DFT results

Cs$_2$AgAuCl$_5$F (Fmm2); GGA-PBEsol; volume 27 Å³ per atom
C$_2$F$_6$Hg$_2$O$_6$Se$_2$ (P$\bar{1}$), 1.5 GPa; HSE06+D3; volume 15 Å³ per atom
Cs$_2$CuIrCl$_6$ (Fm$\bar{3}$m); GGA-PBEsol; volume 23 Å³ per atom
PtCo$_3$Al$_4$ (Im$\bar{3}$m); HISS (remark: doubtful); volume 13 Å³ per atom
ordered Mg$_{0.5}$Zn$_{0.5}$LaGe (Immm); SOGGA; volume 23 Å³ per atom
Ta$_3$Pd (Cmmm), 12 GPa; HSE06 hybrid DFT; volume 16 Å³ per atom
C$_8$H$_{10}$ (Pbca), (100) in-plane biaxial strain of -4.5%; PET-OMat-S+D3(BJ) (machine-learned potential) (remark: doubtful: it relaxed to a cell whose proportions differ from the given one's by over 8%); volume 9 Å³ per atom [measured: unstrained C8H10 (Pbca): volume = 9.77 Å³/atom (150 K, diffraction)]
Bi$_2$Ge$_3$O$_9$ (P6$_3$/m), (0001) in-plane biaxial strain of +1%; r2SCAN meta-GGA; volume 15 Å³ per atom [measured: unstrained Bi2Ge3O9 (P63/m): volume = 14.86 Å³/atom (diffraction)]
Ba$_2$Ag$_2$Zn$_4$GaPb (C2), under uniaxial strain of -2.4% in the [010] direction; PET-OMAD-S (machine-learned potential); volume 23 Å³ per atom
K$_2$SrPbGe$_2$O$_7$ (P3); r2SCAN meta-GGA; volume 18 Å³ per atom
ordered Mo$_{0.5}$W$_{0.5}$B$_2$ (R3m); r2SCAN meta-GGA; volume 9 Å³ per atom
Zr$_3$Co$_2$Cu$_3$ (P$\bar{6}$2m); GGA-PBEsol; volume 15 Å³ per atom
ordered Ga$_{0.5}$Al$_{0.5}$Se$_{0.875}$S$_{0.125}$ (P3m1), 3 GPa; PET-MAD-S 1.6+D3(BJ) (machine-learned potential); volume 22 Å³ per atom
Hf$_3$Fe (Pnma); r2SCAN meta-GGA; volume 19 Å³ per atom
Ti$_2$Bi (I4/mmm); GGA-PBEsol; volume 20 Å³ per atom
Pd$_6$Mg$_2$B (Fm$\bar{3}$m); mBEEF; volume 14 Å³ per atom